At the r²SCAN+rVV10 level, BaSi4O9 (C2) shows a cell volume per atom of 11.3 Å³/atom.

According to MS1, Fe4Ir (I4/m) (+2.4% biaxial strain in the (100) plane) has a net magnetization of 2.20 μB/atom.

At the hybrid DFT (HSE06) level, cinnabar CdTe (P3121) (remark: doubtful) shows an onset of the high-absorption region (α ≥ 10/μm) of 2.737 eV, an optical reflectivity at a wavelength of 589 nm of 32.72 %, a real refractive index (589 nm) of 3.651, an extinction coefficient at 589 nm of 0.273, a real refractive index (193 nm) of 1.413 and an extinction coefficient at 193 nm of 2.393. As measured, CdTe (F-43m) has a refractive index of 2.67 (infrared).

According to N12-SX, EuGe2-type BaSi2 has a density of states within about 0.2 eV of the Fermi energy of 0.221 states/eV per atom and an average vF of 6.857 10⁵ m/s.

According to PBE0, gamma-MgH2 (Pbcn) (+1.6% uniaxial strain along [010]) has a calculated Eg of 5.55 eV.

At the DFT (PBEsol) level, Hg4Zn3Se2Te5 (R3m) shows a calculated Eg of 0.00 eV.

At the r²SCAN+rVV10 level, MnAl2TiO6 (R3) (remark: not the ground state) shows a net magnetization of 0.50 μB/atom.

According to DFT (r2SCAN), hexagonal BaF2 has an onset of the high-absorption region (α ≥ 10/μm) of 7.674 eV, an optical reflectivity at a wavelength of 589 nm of 5.761 %, a real refractive index (589 nm) of 1.632, an extinction coefficient at 589 nm of 0.000, a real refractive index (193 nm) of 1.815 and an extinction coefficient at 193 nm of 0.000. In experiments on BaF2 (phase not stated), the refractive index is 1.4741 (cubic).

At the DFT (PBEsol) level, AgCu7 (P-6m2) shows a density of states within about 0.2 eV of the Fermi energy of 0.317 states/eV per atom.

At the DFT (PBEsol) level, Au3Cu (P21/m) shows a cell volume per atom of 15.7 Å³/atom. In the lab, Au3Cu (Pm-3m) shows a volume of 15.76 Å³/atom (diffraction).

At the PBEsol+DMFT level, TiVS3Se (Pm) shows a largest screened d-shell local moment in the paramagnetic phase of 0.727 μ_B, a largest equal-time local magnetic moment of any d shell of 1.888 μ_B and a mass enhancement factor of 1.551.

At the optB88-vdW level, PtPdSi2 (P2_1/m) (+1.2% biaxial strain in the (010) plane) shows a density of states within about 0.2 eV of the Fermi energy of 0.265 states/eV per atom, an energy relative to the unstrained structure of 2.644 meV per atom and an average of the two in-plane principal stresses (tension taken as positive) of 2.206 GPa.

At the PET-OMat-S (machine-learned potential) level, Y3SiN (Cmcm) (+1% biaxial strain in the (001) plane, other dimensions held) shows an energy relative to the unstrained structure of 2.282 meV per atom and an average of the two in-plane principal stresses (tension taken as positive) of 1.716 GPa.

At the MACE-MPA-0 (machine-learned potential) level, Sc6PtAl2 (P-62m) shows a lowest ω_opt(Γ) (< 0 if imaginary) of 65.32 cm^-1.

According to rigid-ion Morse (force field), Ruddlesden-Popper Ba2SnO4 (at 3 GPa) has a cell volume per atom of 15.9 Å³/atom. Experimentally, Ba2SnO4 (I4/mmm) at ambient pressure has a volume of 16.17 Å³/atom (diffraction).

At the PET-OMAD-S (machine-learned potential) level, Ta5Cd2C3 (R-3m) shows a G_VRH of 81.98 GPa, a polycrystalline Young's modulus (Hill) of 210.1 GPa, a stiffness matrix element C11 of 280.9 GPa, a stiffness matrix element C12 of 93.70 GPa, a stiffness matrix element C13 of 114.8 GPa and a stiffness matrix element C33 of 234.6 GPa.

According to DFT (PBEsol), Mg4Au3Ga (R-3m) (remark: without LO-TO splitting) has a highest phonon wavenumber at q = 0 (without LO–TO splitting) of 253 cm^-1.

At the PET-OMat-S (machine-learned potential) level, Zr3PdNi3As4 (Pm) (remark: without LO-TO splitting) shows a highest phonon wavenumber at q = 0 (without LO–TO splitting) of 277 cm^-1.

At the PBEsol+D3(BJ) level, Lu2CCl2 (R-3m) (at 1 GPa) shows a CBM effective mass of 0.42 m₀.

According to r²SCAN+rVV10, AgAuS2 (C2/m) (+2.25% biaxial strain in the (010) plane) has an optical reflectivity at a wavelength of 589 nm of 41.63 %, a real refractive index (589 nm) of 3.016, an extinction coefficient at 589 nm of 2.131, a real refractive index (193 nm) of 1.823 and an extinction coefficient at 193 nm of 2.042.

According to DFT (r2SCAN), Au7AgCuSn3 (Imm2) has a calculated Eg of 0.00 eV.

According to DFT (r2SCAN), La6PAs5 (C2/m) (+4.5% shear strain between [001] and [010]) has a density of states within about 0.4 eV of the Fermi energy of 0.088 states/eV per atom, an energy relative to the unstrained structure of 8.329 meV per atom and a shear stress τ of 2.007 GPa.

At the r²SCAN-L level, ordered Sn0.125Ge0.8125Si0.0625 (P3m1) (remark: doubtful: it includes the strain energy of another functional's geometry) shows an E_form of 0.05 eV/atom.

According to DFT (r2SCAN), α-TeO2 (P41212) (+3% biaxial strain in the (001) plane) (remark: doubtful: two programs disagree under PBEsol) has a real refractive index (193 nm) of 1.815 and an extinction coefficient at 193 nm of 1.387. Experimentally, unstrained TeO2 (P41212) has a refractive index of 2.27 (at 633 nm).